{"formula": "RuPd2PtGe2", "sg": "P-4m2, tetragonal", "xc": "SevenNet-l3i5 (machine-learned potential)", "ω_max(Γ) of the simulation cell [cm-1]": 277.9}
{"formula": "Hf2CSb", "sg": "R-3m", "case": "on the lattice of Ti2CSb", "xc": "r2SCAN", "resistivity ρ at 300 K [uOhm cm]": 24}
{"formula": "CaMg2NSb", "sg": "P4/mmm, tetragonal", "xc": "mTASK", "photon energy at which the absorption coefficient reaches 10 μm⁻¹ [eV]": 2.148, "spectral reflectance at 589 nm [%]": 25.98, "refractive index at a wavelength of 589 nm": 3.005, "k at 589 nm": 0.448, "refractive index at a wavelength of 193 nm": 1.638, "k at 193 nm": 2.246}
{"formula": "BaS2O6", "sg": "R3, rhombohedral", "xc": "SevenNet-0+D3(BJ) (machine-learned potential)", "remark": "without LO-TO splitting", "highest phonon wavenumber at q = 0 (without LO–TO splitting) [cm-1]": 1134}
{"formula": "Pd4PtAg4", "sg": "I4/mmm, tetragonal", "xc": "MACE-MPA-0 (machine-learned potential)", "Hill shear modulus [GPa]": 42.71, "Young's modulus (Voigt–Reuss–Hill average) [GPa]": 114.7, "elastic tensor component C11 [GPa]": 188.7, "elastic tensor component C12 [GPa]": 67.38, "elastic tensor component C13 [GPa]": 106.4, "elastic tensor component C33 [GPa]": 152.5}
{"formula": "AlBP2", "sg": "P-4m2", "case": "-1% uniaxial strain along [110]", "xc": "PBEsol on HSE06 bands+SOC", "remark": "doubtful", "electron mobility parallel to the applied stress at 300 K [cm²/Vs]": 353.5, "average μh normal to the stress axis at 300 K [cm²/Vs]": 581.9}
{"formula": "TiGe", "sg": "Cmcm, orthorhombic", "case": "on the lattice of ZrGe", "xc": "HSE06", "theoretical VBM–CBM gap [eV]": 0.0}
{"formula": "Pb4SnS3Se2", "sg": "Imm2, orthorhombic", "case": "-2% biaxial strain in the (100) plane", "xc": "LDA", "V/N [A^3/atom]": 25}
{"formula": "CuCN", "sg": "P6mm", "xc": "AFQMC", "E_coh [eV per atom]": 5.042}
{"formula": "Zr2SSe2Te", "sg": "P3m1", "xc": "rVV10", "density of states N(E) averaged over approximately EF ± 0.2 eV [states/eV per atom]": 0.244, "Hill shear modulus [GPa]": 20.25, "Young's modulus (Voigt–Reuss–Hill average) [GPa]": 50.66, "elastic tensor component C11 [GPa]": 94.27, "elastic tensor component C12 [GPa]": 21.92, "elastic tensor component C13 [GPa]": 13.11}
{"formula": "LiNaNb2O6", "sg": "Pmm2, orthorhombic", "xc": "r2SCAN", "static dielectric constant κ": 56}
{"formula": "Al2Pt", "sg": "I4/mcm, tetragonal", "case": "on the lattice of Al2Cu", "xc": "optB86b-vdW", "density of states N(E) averaged over approximately EF ± 0.4 eV [states/eV per atom]": 0.315}
{"formula": "TiRhPtAu", "sg": "Pmmm", "xc": "RPA@r²SCAN", "formation energy per atom [eV per atom]": -0.6}
{"formula": "barium tellurite (BaTeO3)", "sg": "P2_1/m, monoclinic", "xc": "HSE06", "theoretical lowest direct band-gap energy E_dir [eV]": 3.887, "expt.": "smallest direct gap = 3.8 eV (powder, diffuse reflectance)"}
{"formula": "Hf2W3", "sg": "R-3m", "xc": "HSE06", "theoretical VBM–CBM gap [eV]": 0.0}
{"formula": "YScAl2N4", "sg": "C2/m", "case": "+2.4% biaxial strain in the (010) plane, other dimensions held", "xc": "PBEsol", "static dielectric constant κ": 42}